DFT results

ilmenite-type TiSnO$_{3}$ | DFT-HSE06 | computed VBM–CBM gap 2.18 eV; vs lab value: band gap = 1.82 eV (powder, diffuse reflectance)
Cu5Ge2Se7 [C2] | HSE06+D3 | total magnetic moment per atom 0.00 μB per atom
As1 S2 Sb2 [C2/m] | r2SCAN+rVV10 | ⟨γ⟩_Wulff 0.44 J m⁻² | largest {hkl} Wulff area fraction 35 % | flatness of the crystal's equilibrium form 1.81 | elongation ratio of the Wulff shape 1.08 | equilibrium morphology sphericity 0.88 | ΔE$_{f}$ (5 nm particle) -0.134 eV atom⁻¹
Ca3 Cd1 [Pm$\bar{3}$m] | DFT-r2SCAN | formation energy from the elements -0.12 eV atom⁻¹
In2 Mg1 S4 [P4$_{1}$22] | G0W0@r2SCAN (with r2SCAN's spin-orbit coupling added) | computed lowest direct G₀W₀ quasiparticle gap including SOC 2.51 eV | computed energy difference between the lowest direct and fundamental quasiparticle gaps (G₀W₀ including spin–orbit coupling) 0.11 eV
Sc3Ni2In3 [P-62m], (10-10) surface, no spin | DFT-r2SCAN | surface energy 1.28 J m⁻²
La2AgIn3 [P3m1] | DFT-r2SCAN | ρ 7.25 g/cm^3 | energy above the convex hull of competing phases -16 meV atom⁻¹ | cohesive energy 3.62 eV atom⁻¹ | Fermi-level density of states 0.12 per eV per atom
Eu3 Hg1 O1 [Pm$\bar{3}$m] | DFT-r2SCAN | ρ 8.91 g/cm^3 | energy above the convex hull of competing phases 18 meV atom⁻¹ | cohesive energy 3.42 eV atom⁻¹ | Fermi-level density of states 1.24 per eV per atom
Cd2GeO4 [Pnma] | DFT-HSE06 | computed lowest direct bandgap 3.08 eV
epsilon-Cu$_{3}$Sb | DFT-r2SCAN (remark: with most of the surface rearranged) | elongation ratio of the Wulff shape 1.27 | flatness of the crystal's equilibrium form 1.32 | largest {hkl} Wulff area fraction 38 % | ⟨γ⟩_Wulff 0.443 J m⁻² | ΔE$_{f}$ (5 nm particle) 0.156 eV atom⁻¹ | equilibrium morphology sphericity 0.88
O7 Se2 Th1 [P2$_{1}$/c] | G0W0@r2SCAN | computed minimum direct gap minus fundamental gap from G0W0, excluding exciton binding 0.02 eV
Mo6 Ni1 Te8 [P1] | DFT-r2SCAN | total magnetic moment per atom 0.00 μB per atom
As2 Sr1 Zn2 [Pnma], (012) face | DFT-r2SCAN | surface energy 0.68 J m⁻²
Ga2 Hf3 Sb1 [Pbcm] | DFT-r2SCAN | ρ 11.58 g/cm^3 | energy above the convex hull of competing phases -8 meV atom⁻¹ | cohesive energy 5.21 eV atom⁻¹ | Fermi-level density of states 0.46 per eV per atom
Mg5Zn6 [P3m1] | DFT-r2SCAN | ρ 4.52 g/cm^3 | energy above the convex hull of competing phases 31 meV atom⁻¹ | cohesive energy 1.68 eV atom⁻¹ | Fermi-level density of states 0.30 per eV per atom
Ag3 Ca4 Li1 [Pmm2] | r2SCAN+rVV10 | average volume per atom 27.2 A^3/atom
Ni2Pd [Immm], (051) surface | DFT-r2SCAN | vacuum work function 4.54 eV
Pd5SbSe [P4/mmm] | DFT-r2SCAN | formation energy from the elements -0.29 eV atom⁻¹
Ba1 O2 Tl2 [R$\bar{3}$m] | r2SCAN+U+rVV10 | total magnetic moment per atom 0.00 μB per atom
O8 P2 Rb2 Ti1 [Pnma] | DFT-r2SCAN | computed VBM–CBM gap 4.25 eV
Co1 Ru3 Sc4 [I4/mmm], (101) face | DFT-r2SCAN | surface energy 1.99 J m⁻²
Pb1 S1 [Cmcm] | HSE06+D3 | computed VBM–CBM gap 1.52 eV; vs lab value: Pb1 S1 (phase not stated): band gap = 0.4 eV (195 K)
Al1 Nb1 [Cmmm] | DFT-r2SCAN | total magnetic moment per atom 0.00 μB per atom
WNiP2 [P63/mmc], (10-14) surface | DFT-r2SCAN (remark: on (10−14), next to W) | final-state energy for H$_{2}$S dissociation onto adjacent sites (r2SCAN) -2.81 eV